First-principles data

crystal & symmetry & system & theory & remark & result & experimental value \\
\hline
NaInTe$_{2}$ & I4/mcm, #140 & (101) surface, 5.4 Å film & DFT (PBE) & - & EA 3.02 eV & - \\
Pd3P2S8 & P-3m1 & - & PBE0@PBE & - & computed band gap E$_{g}$ 3.32 eV & band gap 2.0 eV (trigonal layered kagome, single crystal, optical transmittance) \\
InF$_{3}$ & R-3c, #167 & (11-20) surface, 5.4 Å film & DFT-LDA & - & EA 6.56 eV & - \\
Pt & Fm-3m & - & EAM (force field) & - & mean atomic volume 15.1 Å^3/atom & volume 15.08 Å³/atom (diffraction) \\
W2Mo & I4/mmm & - & DFT (PBEsol) & - & computed band gap E$_{g}$ 0.00 eV & - \\
PdAuCuSn2 & P3m1 & (11-20) surface, 4.4 Å film & PET-OMAD-S (machine-learned potential) & - & E$_{surf}$ 0.76 J/m2 & - \\
GeSSe & P21/m & sheet, 1 layer & PBE+D3(BJ) & - & mean NN distance 2.459 Å; thickness between the outermost atoms 3.065 Å; a-axis length 3.494 Å; cell parameter along the b axis 6.060 Å & - \\
CuCrSe$_{2}$ & R3m, #160 & neutral vacancy on the selenium sublattice (V$_{Se}$) (6-fold site), 28-atom cell & DFT-LDA & - & DOS within ~0.4 eV of E$_{F}$ 0.262 states/eV per atom; spin polarization near the Fermi level 53.50 %; total spin magnetic moment of the cell 21 μ_B; largest single-site spin moment (m$_{max}$) 2.741 μ_B & - \\
LiCaN & Pnma, #62 & - & PBEsol+D3 & doubtful: it includes the strain energy of another functional's geometry & formation energy per atom -0.80 eV/atom & formation enthalpy -0.749 eV/atom (powder, high-temperature oxide melt drop solution calorimetry) \\
Bi$_{2}$SSe$_{2}$ & R-3m, #166 & two-dimensional structure, 2 layers & HSE06 hybrid DFT & - & VBM depth below vacuum 5.93 eV & - \\
Fe$_{2}$CoNi$_{3}$ & C2, #5 & (100) surface, 8.1 Å film & PET-OMat-S (machine-learned potential) & - & E$_{surf}$ 2.06 J/m2 & - \\
TiVO$_{4}$ & Cmmm, #65 & (010) surface, 6.6 Å film & DFT (PBE) & - & EA 5.17 eV & - \\
C40 CrSi2 & P6222 & (0001) surface, 4.2 Å film & AM05 & doubtful: it includes the strain energy of another functional's geometry & E$_{surf}$ 2.40 J/m2 & - \\
TaNbC & P3m1 & - & MACE-MPA-0 (machine-learned potential) & without LO-TO splitting & highest-frequency Γ mode without LO–TO splitting 560 1/cm & - \\
SnSi2 & C2/m & (100) surface, 6.2 Å film, hydrogen-capped & revPBE & - & VBM depth below vacuum 4.77 eV & - \\
In4Ga2As3Sb3 & Cm & - & PBE+D3(BJ) & doubtful: it includes the strain energy of another functional's geometry & formation energy per atom -0.09 eV/atom & - \\